BaGeZn in #129 was studied in r2SCAN, where its volume equals 26.5 Å³/atom. As measured, BaGeZn (P63/mmc) has a volume of 27.68 Å³/atom (diffraction).
Ca₂O₈Zr₃ in #6 (without spin polarization) was studied in r2SCAN, where its volume equals 13.0 Å³/atom.
Within r²SCAN+rVV10, MgO₆PbTi₂ in #148 is found to have a shear modulus of 42 GPa and a Young's modulus of 102 GPa.
CeCl₆Tl₂ in #225 was studied in r2SCAN, where its magnetic moment equals 0.00 μB/atom.
Within r²SCAN+rVV10, K4Li2HgS4 in C2/m is found to have a magnetic moment of 0.00 μB/atom.
BaFeO₈S₂ in #2 (double counting: following, kelvin: 600) was studied in PBEsol+DMFT at 600 K, where its magnetic ions' share of the states at the poorer edge of the gap by DMFT, taken as 0 if there is no gap or a wide band sets it equals 90 %.
Ag₂BaTe₂ in #62 was studied in r2SCAN, where its volume equals 30.4 Å³/atom.
Within r²SCAN+U, CuF₆Mn₂ in #2 is found to have a volume of 12.4 Å³/atom.
CuHgSeI in P3m1 was studied in r²SCAN+rVV10, where its volume equals 28.0 Å³/atom.
Within HSE06, LiO₄Rb₂Ta in #36 is found to have a theoretical least direct gap of 5.51 eV.
CdNaO₂Rb in #119 was studied in r2SCAN, where its volume equals 18.6 Å³/atom.
Within PBE, KCr2Cl5 in P4/mmm is found to have a density of 2.01 g/cm³ and a cohesive energy of 3.27 eV/atom.
Within PBE, CrGeS₃ in #148 is found to have a magnetic moment of 0.00 μB/atom.
Within r²SCAN+rVV10, rock-salt CrS is found to have a largest atomic moment of 3.44 μB, a magnetisation of 0.00 T, a size of the spin polarisation at Fermi level of 0.0 % and a lead of parallel spins over the best other order of -77 meV per magnetic atom. As measured, CrS (monoclinic, C2/c) has an ordered moment of 3.4 μB (for Cr, neutron diffraction).
Within r2SCAN, CuNb₂P₄Sc₂ in #187 is found to have a volume of 16.4 Å³/atom.
Ir₂KLiTe₄ in #164 was studied in r2SCAN, where its density equals 7.79 g/cm³ and its cohesive energy equals 3.85 eV/atom.